RuTaW2 (C2/m) by SevenNet-l3i5 (machine-learned potential) => V/N 16.1 Å³ per atom
ordered K0.5Na0.5CdAs (P4mm) by PBEsol => V/N 25.3 Å³ per atom
HfMgO6Y2 (R-3) by HSEsol => V/N 12.3 Å³ per atom
Sr4SeS5 (Cm) by PET-OMAD-S (machine-learned potential) => V/N 25.2 Å³ per atom
CoNi3Cu2Sn2 (Fmmm) by r2SCAN => V/N 12.9 Å³ per atom
stishovite (O2Si), [100] axis strained uniaxially by -1% by PET-OMAD-S+D3(BJ) (machine-learned potential) => V/N 7.7 Å³ per atom [experiment: unstrained O2Si (P42/mnm): volume = 7.75 Å³/atom (diffraction)]
At2Cs2ORb2 (I4/mmm) by r²SCAN+D3(BJ) => V/N 44.0 Å³ per atom
ordered Hg0.5Zn0.5S0.5Se0.5 (P3m1) by optPBE-vdW => V/N 25.5 Å³ per atom
Ta2NbSi (Ama2), +0.5% biaxial strain in the (010) plane by HSE06 => V/N 16.6 Å³ per atom
ordered Mg0.25Cd0.75S0.5Se0.5 (Fmm2) by LDA => V/N 25.5 Å³ per atom
InO3V (R-3) by HSE06 => V/N 11.4 Å³ per atom
Fe6GeSi2Sn3 (Immm) by AM05 => V/N 12.7 Å³ per atom
AlCa2O6Ta (Fm-3m) by SevenNet-l3i5 (machine-learned potential) => V/N 11.6 Å³ per atom
ordered Cs0.75K0.25AgO (P1) by PBEsol => V/N 28.2 Å³ per atom
MoNi4ReTi6 (I4/mmm) by SOGGA => V/N 13.7 Å³ per atom
CSiTi2 MAX phase, +1% equibiaxial strain in (0001) by HISS => V/N 12.7 Å³ per atom